formula; space group; system; method; remark; result; observed
Mg2YAs2; P-3m1; -; r2SCAN meta-GGA; -; calculated electronic band gap 0.0 eV; -
Ga₂SeTe₂; Cc; -1.5% biaxial strain in the (010) plane; r2SCAN meta-GGA; -; "distance from gallium to the furthest atom in its first coordination sphere 2.684 Å; lattice strain perpendicular to the (010) planes 0.799 %"; -
RuAgCu₂; Pmm2; -; HSE06 hybrid DFT; -; softest optical mode frequency at q = 0 (negative if unstable) 57.73 1/cm; -
In₂GeTe; I4̄2d; -; DFT-LDA; -; ΔEf -0.1 eV/atom; -
InGa4N2As3; R3m; at 3 GPa; r2SCAN meta-GGA; -; volume strain εV -3.269 %; -
L12 TiAl₃; -; +0.5% biaxial strain in the (001) plane; DFT (PBEsol); without LO-TO splitting; highest-frequency Γ mode without LO–TO splitting 350 1/cm; -
RbGaBr₃; C2/m; -; DFT-LDA; -; direction-averaged hole mass mh (harmonic mean) 1.865 m₀; -
Si3C; P3m1; -; CHGNet 0.3.0 (machine-learned potential); -; atomic volume 14 Å³ per atom; -
RbY₂InS₄; P6̄m2; +2% biaxial strain in the (11-20) plane; DFT (PBEsol); -; calculated electronic band gap 1.6 eV; -
Ag₄Zn₂Al; Cmmm; -; DFT (PBEsol); -; atomic volume 17 Å³ per atom; -
CsZn₄BiAs₂; P4/mmm; -; PET-OMat-S (machine-learned potential); -; atomic volume 26 Å³ per atom; -
ordered Ti₄FeZn₀.₅Cd₀.₅; I4/mmm; -; HSE06 hybrid DFT; -; atomic volume 16 Å³ per atom; -
ZnZr; P4/nmm; -; r2SCAN meta-GGA; -; "basal-plane resistivity due to electron-phonon scattering at 300 K 25.53 μΩ·cm; c-axis electron-phonon resistivity at 300 K 57.36 μΩ·cm; EPC constant λ 0.600; average distance an electron travels between collisions at 300 K 5.006 nm"; -
ordered Mg₀.₂₅Zn₀.₇₅S; C2/m; on the lattice of MgCd3S4; r2SCAN meta-GGA; -; softest optical mode frequency at q = 0 (negative if unstable) -101.0 1/cm; -
RbCs₂As; Fm3̄m; -; revPBE0; -; calculated electronic band gap 1.3 eV; -
Ti₃Mo₃IrAl; R3; -; HSE06 hybrid DFT; -; electronic density of states near the Fermi level (within about 0.2 eV) 0.494 states/eV per atom; -
CuGaO2; C2/m; -; r2SCAN meta-GGA; -; incompressibility 174 GPa; CuGaO2 (delafossite, R-3m): bulk modulus = 202 GPa (powder)
ordered CdAs₁.₅P₀.₅; C2; -; r2SCAN meta-GGA; -; "crystallographic density Dx 5.396 g cm⁻³; average nearest-neighbor distance 2.444 Å; unit-cell edge length a 9.079 Å; b 8.107 Å; cell length c 4.655 Å; conventional-cell β 120.3 °"; -
ordered BaHf₀.₅Zr₀.₅O₃; Fm3̄m; -2% biaxial strain in the (001) plane; HSE06 hybrid DFT; -; "calculated minimum direct band gap 4.899 eV; strain energy Es 15.27 meV per atom; average in-plane stress (tensile positive) -8.465 GPa"; -
ordered Sn₀.₁₂₅Ge₀.₁₂₅Si₀.₇₅; P3m1; -; HSE06 hybrid DFT; -; calculated electronic band gap 0.4 eV; -
Ba6MgZnS8; R32; -; r2SCAN meta-GGA; without LO-TO splitting; highest-frequency Γ mode without LO–TO splitting 444 1/cm; -
BaPb₃O₄; I4mm; -; HSE06 hybrid DFT; -; calculated electronic band gap 2.8 eV; -
In₂Au₂Sn; P3̄m1; -; MACE-MPA-0 (machine-learned potential); -; "single-crystal elastic constant C44 8.07 GPa; Poisson's ratio (Hill) 0.428; isotropic aggregate VP 2.341 km s⁻¹; vt (polycrystal) 0.828 km s⁻¹; θD from the mean sound velocity 96.25 K"; -
Hf₃Fe₂Ni; P4/mmm; +3% uniaxial strain along [100], other dimensions held; DFT (PBEsol); without LO-TO splitting; highest-frequency Γ mode without LO–TO splitting 215 1/cm; -
SnGeSi₄; Imm2; -; DFT-LDA; -; ΔEf 0.1 eV/atom; -
KAgC₂; P4/mmm; -; DFT-LDA; -; atomic volume 22 Å³ per atom; -
Ag2Li2ZrO4; C2/m; -; RS-DDH; -; calculated electronic band gap 2.8 eV; -
In₃BSbAs₃; Amm2; -; DFT (PBEsol); -; ΔEf 0.1 eV/atom; -
ScInAl2N4; P-4m2; at 7.5 GPa; BLYP; -; atomic volume 13 Å³ per atom; -
Nb₄Pt; C2/m; -; SG4; -; calculated electronic band gap 0.0 eV; -
BaSrGeSe₄; Pm; -; DFT-LDA; -; direction-averaged hole mass mh (harmonic mean) 0.416 m₀; -
PtPd3; Cmmm; -; r2SCAN meta-GGA; -; atomic volume 15 Å³ per atom; -